First-principles data

Q: What does Stillinger-Weber (force field) give for CdS (R3m)?
A: The average volume per atom is 25 Å³ per atom.
Experimentally, CdS (F-43m) has a volume of 24.81 Å³/atom (diffraction).

Q: What does PBEsol give for S6 Sn3 Te2 W1 (P3m1)?
A: The mean density of states in a window of roughly ±0.4 eV centred on EF is 0.216 states/eV per atom.

Q: What does PBEsol give for H1 I1 O1 Sr1 (P63mc) (P = 3 GPa)?
A: The lowest ω_opt(Γ) (< 0 if imaginary) is 31.99 cm-1, the one-third of the trace of the high-frequency dielectric tensor is 3.788, the n∞ (orientational average) is 1.946 and the optical birefringence (extraordinary minus ordinary) is -0.025.

Q: What does r2SCAN+SOC give for Au1 Cu4 In2 Sn1 (Pmm2) (remark: doubtful: it includes the strain energy of another functional's geometry)?
A: The energy relative to the composition-weighted average of AuCu4Sn3 and AuCu4In3 in their Pmm2 forms is -9.269 meV atom⁻¹.

Task: estimate the MACE-MPA-0 (machine-learned potential) result for CaLa2ZrO6 (R-3).
Answer: G_VRH 52.28 GPa, VRH-averaged elastic modulus E 130.3 GPa, C11 202.8 GPa, C12 86.73 GPa, C13 31.51 GPa and C33 115.7 GPa

Task: estimate the HSE06 result for spinel ZnGa2O4 (Fd-3m) (+1.5% strain applied along the [110] axis).
Answer: lowest ω_opt(Γ) (< 0 if imaginary) 131.2 cm-1

Task: estimate the HSE06 result for As1 Au1 K1 Rb1 (P21/m) (-2.25% biaxial (010) strain at constant perpendicular cell length).
Answer: theoretical band gap 1.6 eV

Task: estimate the PBEsol result for Al1 Sb1 (+0.8% isotropic strain within the (110) plane) (remark: without LO-TO splitting).
Answer: highest optical phonon frequency at Γ 309 cm-1
When unstrained Al1 Sb1 (F-43m) is measured, the highest zone-centre phonon is 319 cm⁻¹ (infrared reststrahlen reflectivity).

Q: What does r2SCAN give for Cs2 F6 K1 Mo1 (Fm-3m)?
A: The average volume per atom is 19 Å³ per atom.

Task: estimate the r2SCAN result for Ge1 Rh2 Zn1 (P4/mmm).
Answer: mean density of states in a window of roughly ±0.2 eV centred on EF 0.366 states/eV per atom, avg. Fermi velocity vF 4.729 10⁵ m/s, direction-averaged Drude plasma frequency 4.860 eV, unscreened plasma energy in the basal plane 5.147 eV, Drude plasma energy ħω_p along the c axis 4.229 eV and directionally averaged resistivity–mean free path product 14.27 10⁻¹⁶ Ω m²

Task: estimate the HSE03 result for Ba1 Sn2 (Pnma).
Answer: average volume per atom 37 Å³ per atom
In experiments on Ba1 Sn2 (P-3m1), the volume is 34.65 Å³/atom (293 K, diffraction).

Task: estimate the HISS result for Ru1 Si1 (Pnma) (constrained to the PtSi lattice).
Answer: mean density of states in a window of roughly ±0.2 eV centred on EF 0.430 states/eV per atom